[r²SCAN+rVV10] ordered Ge0.25Si0.75C (I-42m), (102)-oriented surface: surface energy = 3.31 J/m2
[r²SCAN] MnNi3Al4 (R-3m), (11-20)-oriented surface: work function = 4.69 eV
[r²SCAN] RbCu6O8 (Pmmm) (remark: the magnetic order is undecided): net moment = 0.05 μB/atom
[HSE] tetragonal SiS2 (I-42d): calculated least direct gap = 4.15 eV
[HSE] galena (lead sulphide): calculated least direct gap = 0.83 eV, calculated band gap with spin-orbit coupling = 0.33 eV; vs observed: smallest direct gap 0.41 eV (rocksalt, 300 K), band gap 0.41 eV (direct)
[DD-RSH-CAM, as a correction to r²SCAN] K4BaTeBr4 (I4/m), (110) surface (remark: about 0.3 eV more on a face of like energy): ionisation energy by DD-RSH-CAM at the most stable face = 5.02 eV, electron affinity by DD-RSH-CAM = 0.46 eV
[r²SCAN+rVV10] KPb5LuO12 (C2/m): shear modulus = 27 GPa, Young's modulus = 71 GPa
[r²SCAN+rVV10] CdSe2O5 (Pbcn): net moment = 0.00 μB/atom
[the study of a defect in HSE06 (on r²SCAN's structures)] cesium aluminate (Fd-3m), substitutional fluorine impurity at the oxygen site: dopant donor level below the conduction-band bottom, by HSE06 = 0.88 eV, defect's acceptor level by HSE06, above the valence-band top = 5.29 eV, defect's deepest level by HSE06, from the nearer band edge = 0.88 eV
[r²SCAN] Ni3As5 (Cmc2_1), (111)-oriented surface, slab: large: adsorption energy of H by r2SCAN = -0.14 eV, adsorption energy of CO by r2SCAN = -1.18 eV, adsorption energy of H less that of CO by r2SCAN = 1.04 eV
[r²SCAN] Fe2Al (P-3m1): net moment = 1.58 μB/atom
[r²SCAN+rVV10, against HSE06's band edges] SrTa2Sb2O9 (R32), interstitial copper atom (remark: relaxed again into space group R-3m, with a volume 16% smaller than its try's): defect's donor level, below the conduction-band bottom = 0.96 eV, defect's acceptor level, above the valence-band top = 3.52 eV, defect's deepest level, from the nearer band edge = 1.97 eV
[r²SCAN] EuZn7Ni8(CN)32 (I222) (remark: the magnetic order is undecided): net moment = 0.09 μB/atom
[r²SCAN] Pb2Ti3O8 (C2/m): energy of formation = -2.70 eV/atom
[the study of doping limits (r²SCAN, against HSE06's band edges)] NaCuCdGeS4 (I-4): p-type doping limit above the valence-band top = 1.08 eV, n-type doping limit below the conduction-band bottom = 0.56 eV, lower doping limit = 0.56 eV
[r²SCAN+rVV10] hexagonal lanthanum oxysulfide: energy of formation = -3.50 eV/atom; vs observed: formation enthalpy -1724 kJ/mol (powder, average of compiled experimental values)
[HSEsol] BaSrAlTaO6 (F-43m): volume = 11.9 Å³/atom
[the study of doping limits (r²SCAN, against HSE06's band edges)] HgSc2HfS6 (C2/m): p-type doping limit above the valence-band top = 0.92 eV, n-type doping limit below the conduction-band bottom = 0.87 eV, lower doping limit = 0.87 eV
[r²SCAN] MnNb17O18 (Pmmm), (001)-oriented surface: surface energy = 1.17 J/m2
[GGA-PBEsol] NiAu2Tl3In3 (P-62m): density = 12.02 g/cm³, energy above competing phases = 121 meV/atom, states at Fermi level = 0.51 per eV per atom
[derived from HSE06, and from the study of a defect (r²SCAN+rVV10, against HSE06's band edges, with one trapped carrier's self-interaction removed)] Ag12Ti5SnS18 (P1), substitutional chlorine impurity at the sulfur site: formation energy of the ionised donor at the conduction-band bottom = 0.73 eV
[r²SCAN] Sc9Bi5O5 (P4/n), (001)-oriented surface: adsorption energy of whole H2 in r2SCAN = -0.16 eV
[r²SCAN] Ni3Pt2Be4 (I4/mmm): bulk modulus = 210 GPa
[the study of a defect (r²SCAN+rVV10, against HSE06's band edges)] antimony tribromide (Pnma), substitutional tin impurity at the antimony site: defect's formation energy in mid-gap, under the growth that favours it = 0.60 eV